Simulation summary

PBEsol+DMFT at 600 K, paramagnetic predicts that Na6MnO4 (P63mc) has a max. local √⟨m_z²⟩ (DMFT) of 4.78 μB, a max. long-lived local moment mz (DMFT, PM phase) of 4.8 μB and a calculated energy gap of the paramagnetic state from dynamical mean-field theory of 2.3 eV.
rev-vdW-DF2 predicts that Cs5IBr4 (C2/m) has a formation energy from the elements of -1.8 eV per atom.
DFT (r2SCAN) predicts that Pb2Hg4CdF10 (P4/mmm) has an atomic volume of 17 Å³/atom.
a study of an altermagnet's splitting in HSE06 (with r²SCAN's k-mesh correction) predicts that NaFe(TeO3)2 (P2_1/c) (remark: from a coarse k-mesh) has a mean altermagnetic spin-splitting energy calculated with the HSE06 hybrid functional of 0.040 eV.
DFT (r2SCAN) predicts that RbReO4 (I-42m) has a volumetric mass density of 4.35 g/cm³ and a cohesive energy of 5.28 eV per atom. Experimentally, RbReO4 (H0_4, I41/a) has a density of 4.99 g/cm³.
vdW-DF-cx gives CsRbO (C2/m) an atomic volume of 31 Å³/atom.
hybrid DFT (HSE06) gives Ca3Ga2As4 (C2/c) a calculated band gap of 1.2 eV.
DFT-PBE predicts that Ba2NdBiO6 (C2/m) has an atomic volume of 17 Å³/atom.
DFT (r2SCAN) gives LaFeB4 (Cmmm) (no spin) a calculated band gap of 0.0 eV.
DFT (r2SCAN) gives Y3Ni2 (Cmmm) (no spin) an atomic volume of 23 Å³/atom. As measured, Y3Ni2 (P41212) has a volume of 23.09 Å³/atom (diffraction).
r²SCAN+rVV10 gives K2PdBr4 (P4/mmm) an atomic volume of 33 Å³/atom. Experiment gives it a volume of 33.79 Å³/atom (diffraction).
DFT (r2SCAN) gives BaMg(CO3)2 (R3m) an atomic volume of 13 Å³/atom. In experiments on BaMg(CO3)2 (R32), the volume is 12.19 Å³/atom (diffraction).
r²SCAN+rVV10 predicts that LuOBr (Pmmn) has a modulus of rigidity (G) of 21 GPa and a Young's modulus of 53 GPa.
DFT (r2SCAN) predicts that FePtAu (P4mm) has an atomic volume of 15 Å³/atom.
DFT-PBE predicts that NaYF4 (P3) has a formation energy from the elements of -3.7 eV per atom. In experiments on NaYF4 (alloy, P-6), the formation enthalpy is -2311 kJ/mol (298 K, oxide melt solution calorimetry).
r²SCAN+rVV10 predicts that TlTh2Te6 (Amm2) has a volumetric mass density of 7.52 g/cm³, an energy relative to the most stable decomposition products of -21 meV atom⁻¹, a cohesive energy of 4.43 eV per atom and a D(EF) of 0.09 per eV per atom.
r²SCAN+rVV10 predicts that RaZrF6 (R-3) has a volumetric mass density of 5.87 g/cm³, an energy relative to the most stable decomposition products of 38 meV atom⁻¹ and a cohesive energy of 5.78 eV per atom.
DFT (r2SCAN) predicts that V7O3 (C2/m) has a maximum on-site magnetic moment of 1.69 μB, a saturation magnetic polarisation Js of 0.00 T and a Fermi-level spin polarization magnitude of 0.0 %.
HSE06+D3 gives Cu3I2Cl (Cmc2_1) a calculated lowest direct bandgap of 2.70 eV, a volumetric mass density of 5.57 g/cm³ and an energy relative to the most stable decomposition products of 14 meV atom⁻¹.
DFT-PBE gives BiVO4 (P3_121) an atomic volume of 18 Å³/atom. When BiVO4 (Pbcn) is measured, the volume is 13.44 Å³/atom (diffraction).
DFT (r2SCAN) predicts that SrCu2As2 (I4/mmm) has a formation energy from the elements of -0.6 eV per atom.
r²SCAN+rVV10 gives Cu2Sb (Fm-3m) an atomic volume of 18 Å³/atom. As measured, Cu2Sb (P4/nmm) has a volume of 16.28 Å³/atom (diffraction).
hybrid DFT (HSE06) gives KPbP (P63mc) a calculated band gap of 0.9 eV.
r²SCAN+rVV10 gives BiOsO4 (C2/c) a total magnetic moment per atom of 0.0 μB/atom.
vdW-DF3-opt2 predicts that Sr2PbCdCl8 (R-3m) has a formation energy from the elements of -1.9 eV per atom.
DFT (r2SCAN) gives Nb5Ga3 (I4/mcm) a total magnetic moment per atom of 0.0 μB/atom.
r²SCAN+rVV10 gives Rb2MnSe2 (Ibam) an atomic volume of 32 Å³/atom. Experimentally, it has a volume of 33.13 Å³/atom (diffraction).
DFT (r2SCAN) predicts that Lu3NiPd2Ga3 (P-62m) has a volumetric mass density of 10.32 g/cm³, an energy relative to the most stable decomposition products of 6 meV atom⁻¹, a cohesive energy of 4.65 eV per atom and a D(EF) of 0.59 per eV per atom.
spin-polarised G₀W₀@HSE06 predicts that delafossite AgCrO2 (R-3m) has a separation between the conduction band edge and the lowest unoccupied d level in G₀W₀ starting from HSE06 of 0.20 eV.
r²SCAN+D4 gives C4H4I2 (P-1) an atomic volume of 17 Å³/atom. Measurements on C4H4I2 (P-1) find a volume of 16.56 Å³/atom (90 K, diffraction).
hybrid DFT (HSE06) gives BaAg2PbS3 (R-3m) a formation energy from the elements of -0.9 eV per atom.
DFT-PBE gives ZrCoSn (P-62m) a volumetric mass density of 8.40 g/cm³, an energy relative to the most stable decomposition products of 5 meV atom⁻¹, a cohesive energy of 5.27 eV per atom and a D(EF) of 0.32 per eV per atom.